First-principles data

## ZrMoN2 [P-6m2]
GGA-PBEsol results
θD from the mean sound velocity: 610.0 K

## MoRuTaV [No. 99]
optB88-vdW results
heat of formation: -0.3 eV per atom

## PbFCl-type yttrium fluorosulfide
r²SCAN results
mean atomic volume: 16 Å3/atom
experiment: YSF (P63/mmc): volume = 19.75 Å³/atom (diffraction)

## Br3CdCl2IIrRb [No. 1]
r²SCAN results
CBM effective mass: 1.76 mₑ

## Sn3GeS2Se6 [P3m1], +1.6% biaxial strain in the (0001) plane
r2SCAN+D3(BJ) results
mean atomic volume: 25 Å3/atom

## CaV2O5 [Pmmn]
r²SCAN results
remark: without LO-TO splitting
highest-frequency Γ mode without LO–TO splitting: 943 cm-1
experiment: highest zone-centre phonon = 956 cm⁻¹ (unpolarized infrared reflectivity)

## Cl6GeK2Mg [No. 148]
GGA-PBEsol results
remark: without LO-TO splitting
highest-frequency Γ mode without LO–TO splitting: 270 cm-1

## CsGaTe2 [No. 15]
LDA results
mean atomic volume: 36 Å3/atom

## NbTiZn4 [No. 216]
GGA-PBEsol results
remark: without LO-TO splitting
highest-frequency Γ mode without LO–TO splitting: 337 cm-1

## Ag2CdSSnTe3 [No. 8], -3% uniaxial strain along [010]
PET-OMat-S (machine-learned potential) results
remark: without LO-TO splitting
highest-frequency Γ mode without LO–TO splitting: 271 cm-1

## MnCo2Pd [P4mm]
PBEsol+DMFT results
calculated band gap: 0.0 eV

## calcium orthogermanate [No. 55]
GGA-PBEsol results
CBM effective mass: 0.39 mₑ

## Rh3Ru [No. 47]
HSE06 results
remark: doubtful
average electron speed at the Fermi level: 6.276 10⁵ m/s

## BrCd2ClF4Rb2 [No. 107]
PET-MAD-S 1.6 (machine-learned potential) results
mean atomic volume: 24 Å3/atom

## LaPRh [No. 109], -0.8% uniaxial strain along [110]
HISS+SOC results
density of states within about 0.2 eV of the Fermi energy: 0.364 states/eV per atom
strain-induced change in total energy: 0.524 meV/atom
tension-positive uniaxial stress: -1.056 GPa

## ZnSc3Ru2 [P4/mmm]
PET-OMat-S (machine-learned potential) results
heat of formation: -0.5 eV per atom